First-principles data

formula; space group; method; volume per atom [Å³ per atom]; experiment
Al4B14Ba6O33; P-1; HSE; 12.6; volume 12.44 Å³/atom (290 K, diffraction)
zinc disulfide; Pa-3; HSE; 17.7; -
Lu5Ge3; P63/mcm; r2SCAN+D4; 22.6; -
rock-salt LaN; Fm-3m; MACE-MPA-0 (a learned potential that was trained on PBE), at its own relaxed structure and not DFT's; 18.6; volume 18.30 Å³/atom (diffraction)
cotunnite-type strontium hydride; -; r2SCANh; 14.8; volume 14.93 Å³/atom (293 K, diffraction)
cubic CaZrO3; Pm-3m; r2SCAN+D4; 13.8; volume 12.99 Å³/atom (diffraction)
Ba3P4S16Tb2; Pbcn; B3LYP; 27.3; volume 24.74 Å³/atom (293 K, diffraction)
alunite (Al3H6KO14S2); -; optB88-vdW; 9.4; volume 9.42 Å³/atom (diffraction)
Al3F14Na5; P4/mnc; GGA-PBE; 12.2; volume 11.63 Å³/atom (diffraction)
AlS8V4; F-43m; r²SCAN; 17.6; -
silver iodide; F-43m; revPBE; 38.4; volume 34.31 Å³/atom (diffraction)
filled skutterudite LaRu4Sb12; -; LAK; 25.2; -
As2LiSn2; R-3m; r2SCAN+D3; 23.1; -
cesium arsenide; P63cm; r2SCAN0; 47.4; volume 46.77 Å³/atom (293 K, diffraction)
CsO12Se2Ta3; P-3m1; B3LYP; 16.6; volume 15.47 Å³/atom (293 K, diffraction)
B1 rubidium chloride; -; B3LYP; 38.2; volume 35.60 Å³/atom (diffraction)